## wadsleyite (dimagnesium silicate), Al substitutional on Mg (site 1 of 3), on 1 of 8 sublattice sites
PBEsol results
lattice constant a: 5.749 Å
b lattice parameter: 11.33 Å
unit-cell edge length c: 8.192 Å
average nearest-neighbor distance at the 6-coordinate dopant site: 1.930 Å
lattice volume change on a per-atom basis: -1.465 %

## β-BiI (C2/m), Sn substituting for Bi (3-fold site), 1 in 12
r²SCAN+D3(BJ) results
substitutional energy: 0.84 eV

## anti-K2NiF4-type Ca4OP2
PBE results
atomic volume: 21.9 Å³ per atom

## rutile TiO2 (P42/mnm)
MACE-MPA-0+D3(BJ) (machine-learned potential) results
atomic volume: 10.5 Å³ per atom
observed: volume = 10.38 Å³/atom (diffraction)

## Ge2SSe (Pmn21), Br substituting for Se, under +2.4% of biaxial strain in the (010) plane (on the ordered crystal's own axes), 12.5% Br
r2SCAN results
calculated largest energy gap near the Fermi level: 1.383 eV
calculated energy of the lowest unoccupied state relative to the highest occupied state: 0.000 eV
observed: undoped Ge2SSe (alloy, Pnma): band gap = 1.38 eV (polarised absorption and photoreflectance)

## monoclinic AlAs6B3In2 (Cm, No. 8)
r2SCAN results
calculated bandgap: 0.31 eV

## PdPtSi2 (Pmn21), (100) surface, 3.6 Å film
PBE results
E_vac − E_F: 4.93 eV

## eta2-AlCu, neutral Al vacancy (next to 3 Al and 8 Cu), 30-atom host supercell, Cu-rich regime
r²SCAN+D4 results
remark: doubtful: it includes the strain energy of another functional's geometry
E_f: 1.47 eV

## CoNi2Si6 (Immm), (001) surface, 11.4 Å film
r2SCAN results
remark: doubtful: it includes the strain energy of another functional's geometry
surface energy: 1.55 J m⁻²

## MoCrC2 (P-3m1), (10-10) surface, 9.7 Å film
PBEsol results
remark: doubtful
DOS within ~0.2 eV of E_F: 0.536 states/eV per atom

## hexagonal CaFeOS (P6_3mc, No. 186)
LDA results
remark: not the ground state
DOS within ~0.4 eV of E_F: 0.650 states/eV per atom
spin polarization near the Fermi level: -71.26 %
largest atomic spin magnetic moment: 3.350 Bohr magnetons

## diamond cubic elemental silicon, (111) facet, d_slab = 6.3 Å, hydrogen termination
PET-OMAD-S (machine-learned potential) results
E_surf with the bulk solid and H2 molecules as reference states: 0.113 J m⁻²

## α-quartz-type beryllium difluoride, (0001) facet, 5.2-Å-thick slab
HSE06@PBE results
ionization potential (IP): 11.45 eV

## orthorhombic CGeSiSn (Pmn2_1, No. 31), neutral Sn antisite on the Ge site, 32-atom host supercell
PBEsol results
mean radial displacement of the defect's first coordination shell (positive outward): 0.114 Å
displacement d_max of the most displaced host atom: 0.149 Å

## AlGa2As3 (P3m1), (11-20) surface, 4.0 Å film
HSE06@PBE results
calculated minimum direct energy gap: 2.536 eV

## monoclinic CdH4O4Zn (P2/m, No. 10), Cu substitutional on Zn, on 1 of 4 sublattice sites
r²SCAN+D3(BJ) results
lattice constant a: 4.531 Å
b lattice parameter: 3.349 Å
unit-cell edge length c: 5.767 Å
lattice volume change on a per-atom basis: -0.784 %